{"formula": "Ga5AlAs6", "sg": "C222, orthorhombic", "case": "-2% (001) biaxial strain", "xc": "MACE-MPA-0 (machine-learned potential)", "cell volume per atom [Å^3/atom]": 23.2}
{"formula": "Ba2ZrTiO6", "sg": "P4/mmm, tetragonal", "case": "+0.75% [110] uniaxial strain", "xc": "rigid-ion Morse (force field)", "cell volume per atom [Å^3/atom]": 13.9}
{"formula": "HfZr2TiO8", "sg": "I-4, tetragonal", "xc": "GGA-PBEsol", "cell volume per atom [Å^3/atom]": 10.8}
{"formula": "ordered Si0.125Ge0.875", "sg": "Amm2, orthorhombic", "case": "-1% [010] uniaxial strain", "xc": "r2SCAN meta-GGA", "cell volume per atom [Å^3/atom]": 22.4}
{"formula": "HInO2", "sg": "Pmn21, orthorhombic", "case": "+1.5% [001] uniaxial strain", "measured": "unstrained HInO2 (Pmn21): volume 9.80 Å³/atom (diffraction)", "xc": "GGA-PBEsol", "cell volume per atom [Å^3/atom]": 10.0}
{"formula": "CdZn4Te5", "sg": "I-4m2", "case": "at 6 GPa", "xc": "PET-OMat-S (machine-learned potential)", "cell volume per atom [Å^3/atom]": 27.5}
{"formula": "YFeO3", "sg": "P63/mmc, hexagonal", "case": "+3% (0001) biaxial strain", "measured": "unstrained YFeO3 (Pnma): volume 11.19 Å³/atom (diffraction)", "xc": "r2SCAN meta-GGA", "remark": "not the ground state", "cell volume per atom [Å^3/atom]": 12.9}
{"formula": "MoSeS", "sg": "C2/m, monoclinic", "xc": "DFT-LDA", "cell volume per atom [Å^3/atom]": 18.4}
{"formula": "Al4C2Sn", "sg": "R3m, rhombohedral", "xc": "GGA-PBE", "cell volume per atom [Å^3/atom]": 15.7}
{"formula": "CoNiSi2", "sg": "P21, monoclinic", "case": "-3% [100] uniaxial strain", "xc": "GGA-PBEsol", "cell volume per atom [Å^3/atom]": 10.7}
{"formula": "B20 NiSi", "measured": "NiSi (Pnma): volume 12.09 Å³/atom (diffraction)", "xc": "GGA-PBEsol", "cell volume per atom [Å^3/atom]": 11.2}
{"formula": "cubic CsPbBr3", "measured": "volume 40.45 Å³/atom (diffraction)", "xc": "MACE-MPA-0 (machine-learned potential)", "cell volume per atom [Å^3/atom]": 43.5}
{"formula": "SnGe2", "sg": "I4/mmm, tetragonal", "xc": "GFN1-xTB (tight binding)", "cell volume per atom [Å^3/atom]": 17.8}
{"formula": "In3PNSb", "sg": "Imm2, orthorhombic", "xc": "MACE-MPA-0 (machine-learned potential)", "cell volume per atom [Å^3/atom]": 25.1}
{"formula": "LaYTa2O8", "sg": "C2, monoclinic", "xc": "GGA-PBEsol", "cell volume per atom [Å^3/atom]": 12.8}
{"formula": "ordered Ge0.1875Si0.8125", "sg": "Cm, monoclinic", "case": "+1.6% (001) biaxial strain", "xc": "GGA-PBE", "cell volume per atom [Å^3/atom]": 21.6}
{"formula": "MnSnSe3", "sg": "R3, rhombohedral", "xc": "GGA-PBE", "cell volume per atom [Å^3/atom]": 24.8}
{"formula": "Pb2ZrTaO6", "sg": "P4/mmm, tetragonal", "xc": "GGA-PBEsol", "cell volume per atom [Å^3/atom]": 13.7}
{"formula": "Sc3BSn", "sg": "Pm-3m, cubic", "case": "+1% [111] uniaxial strain", "measured": "unstrained Sc3BSn (Pm-3m): volume 19.10 Å³/atom (diffraction)", "xc": "PET-OMat-S (machine-learned potential)", "cell volume per atom [Å^3/atom]": 20.3}
{"formula": "Nb4CN3", "sg": "Pm-3m, cubic", "xc": "SCAN", "cell volume per atom [Å^3/atom]": 11.1}
{"formula": "ordered Sn0.125Ge0.875", "sg": "Cm, monoclinic", "xc": "GGA-PBE", "cell volume per atom [Å^3/atom]": 25.4}
{"formula": "wurtzite InN", "sg": "P63mc", "case": "+0.75% uniaxial strain along [1-100]", "measured": "unstrained InN (P63mc): volume 15.39 Å³/atom (diffraction)", "xc": "PET-OMat-S (machine-learned potential)", "cell volume per atom [Å^3/atom]": 16.1}
{"formula": "SrCaTi2O6", "sg": "I-42m, tetragonal", "case": "at a pressure of 2 GPa", "xc": "rigid-ion Morse (force field)", "cell volume per atom [Å^3/atom]": 11.6}
{"formula": "Ta2O5", "sg": "Cmmm, orthorhombic", "case": "+0.8% (001) biaxial strain", "measured": "unstrained Ta2O5 (Pmmm): volume 12.73 Å³/atom (diffraction)", "xc": "DFT-LDA", "cell volume per atom [Å^3/atom]": 13.8}
{"formula": "α-quartz SiO2", "sg": "P3221, trigonal", "case": "+3% [1-100] uniaxial strain", "measured": "unstrained SiO2 (P3121): volume 12.62 Å³/atom (diffraction)", "xc": "GGA-PBE", "cell volume per atom [Å^3/atom]": 13.7}
{"formula": "AlSn", "sg": "P63/mmc, hexagonal", "xc": "WC", "cell volume per atom [Å^3/atom]": 23.6}
{"formula": "ordered Sn0.5625Si0.4375", "sg": "Cm, monoclinic", "xc": "r2SCAN meta-GGA", "cell volume per atom [Å^3/atom]": 28.0}
{"formula": "BaTeO3", "sg": "P21/m, monoclinic", "measured": "volume 18.76 Å³/atom (diffraction)", "xc": "GGA-PBEsol", "cell volume per atom [Å^3/atom]": 18.3}
{"formula": "In3PAsSb", "sg": "Cm, monoclinic", "case": "-3.6% (001) biaxial strain", "xc": "MACE-MPA-0 (machine-learned potential)", "cell volume per atom [Å^3/atom]": 29.5}
{"formula": "Ge3Hf3N8", "sg": "Pm, monoclinic", "xc": "PET-MAD-S 1.6 (machine-learned potential)", "cell volume per atom [Å^3/atom]": 14.2}
{"formula": "A-type Lu2O3", "sg": "P-3m1", "case": "+1.6% uniaxial strain along [0001]", "measured": "unstrained Lu2O3 (I213): volume 14.02 Å³/atom (diffraction)", "xc": "PET-MAD-S 1.6 (machine-learned potential)", "cell volume per atom [Å^3/atom]": 12.8}
{"formula": "TiS2", "sg": "P-3m1, trigonal", "case": "+0.5% (0001) biaxial strain", "measured": "unstrained TiS2 (P-3m1): volume 19.14 Å³/atom (diffraction)", "xc": "GFN1-xTB (tight binding)", "remark": "doubtful: it relaxed to a cell whose proportions differ from the given one's by over 8%", "cell volume per atom [Å^3/atom]": 17.4}